{"formula": "ordered Cd0.5Zn0.5S0.5Se0.5", "sg": "Pmm2, orthorhombic", "case": "biaxial ε∥ = +1%, (010) plane", "xc": "Stillinger-Weber (force field)", "atomic volume [Å³/atom]": 24.1}
{"formula": "Ga5AlSb6", "sg": "P3m1", "xc": "r2SCAN", "atomic volume [Å³/atom]": 28.9}
{"formula": "PdSe", "sg": "P4_2/m, tetragonal", "case": "under uniaxial strain of +2% in the [100] direction", "xc": "PBEsol", "atomic volume [Å³/atom]": 19.6, "lab value": "unstrained PdSe (P42/mbc): volume 19.50 Å³/atom (153 K, diffraction)"}
{"formula": "Cd4Sb2O", "sg": "I4/mmm, tetragonal", "xc": "PBE", "atomic volume [Å³/atom]": 23.6}
{"formula": "Li2MgI4", "sg": "P-42m, tetragonal", "xc": "PBE", "atomic volume [Å³/atom]": 37.9}
{"formula": "Nd2CuO4", "sg": "I4/mmm", "xc": "PET-OMat-S (machine-learned potential)", "atomic volume [Å³/atom]": 13.9, "lab value": "volume 13.45 Å³/atom (20 K, diffraction)"}
{"formula": "ZrBeSi", "sg": "P6_3/mmc, hexagonal", "case": "biaxial ε∥ = -3%, (11-20) plane", "xc": "PET-MAD-S 1.6 (machine-learned potential)", "atomic volume [Å³/atom]": 13.9}
{"formula": "anti-NiAs-type NbN", "xc": "SCAN", "atomic volume [Å³/atom]": 10.8, "lab value": "volume 10.55 Å³/atom (diffraction)"}
{"formula": "SrHgBi", "sg": "P6_3/mmc, hexagonal", "xc": "PET-OMAD-S (machine-learned potential)", "atomic volume [Å³/atom]": 31.3}
{"formula": "NbMoSe3Te", "sg": "P3m1, trigonal", "case": "biaxial ε∥ = +1%, (0001) plane", "xc": "optB88-vdW", "atomic volume [Å³/atom]": 23.7}
{"formula": "InTaO3", "sg": "R32, rhombohedral", "xc": "PBE", "atomic volume [Å³/atom]": 15.3}
{"formula": "Ga2AlAs3", "sg": "Imm2, orthorhombic", "xc": "PET-OMAD-S (machine-learned potential)", "atomic volume [Å³/atom]": 22.8}
{"formula": "TiMoC", "sg": "R3m, rhombohedral", "xc": "PBEsol", "atomic volume [Å³/atom]": 12.5}
{"formula": "Ba3ZrTi2O9", "sg": "P-3m1, trigonal", "xc": "rigid-ion Morse (force field)", "atomic volume [Å³/atom]": 13.4}
{"formula": "BaPbSn2O6", "sg": "Amm2, orthorhombic", "case": "biaxial ε∥ = -1%, (001) plane", "xc": "r2SCAN", "atomic volume [Å³/atom]": 13.7}
{"formula": "KLaHfPbO6", "sg": "F-43m, cubic", "xc": "MACE-MPA-0 (machine-learned potential)", "atomic volume [Å³/atom]": 14.7}
{"formula": "CdMgSSe", "sg": "Pmm2", "xc": "r2SCAN", "atomic volume [Å³/atom]": 25.7}
{"formula": "IrNiGeSi", "sg": "Pmc21", "case": "-1% uniaxial strain along [010]", "xc": "PBEsol", "atomic volume [Å³/atom]": 13.7}
{"formula": "AlGa2N3", "sg": "Cm", "xc": "PBEsol", "atomic volume [Å³/atom]": 11.1}
{"formula": "Te2MoO9", "sg": "P-3m1, trigonal", "xc": "MACE-MPA-0 (machine-learned potential)", "atomic volume [Å³/atom]": 14.0}
{"formula": "VMoGeSi3", "sg": "Amm2, orthorhombic", "xc": "PET-OMat-S (machine-learned potential)", "atomic volume [Å³/atom]": 13.7}
{"formula": "Pt2CuAl5", "sg": "Pm", "case": "-1.5% biaxial strain in the (010) plane", "xc": "PBEsol", "atomic volume [Å³/atom]": 14.6}
{"formula": "RbKRhF6", "sg": "F-43m", "case": "-1.5% uniaxial strain along [001]", "xc": "PBEsol", "atomic volume [Å³/atom]": 16.4}
{"formula": "Pt2Si", "sg": "I4/mmm", "xc": "SevenNet-l3i5 (machine-learned potential)", "remark": "doubtful", "atomic volume [Å³/atom]": 15.8, "lab value": "volume 15.49 Å³/atom (diffraction)"}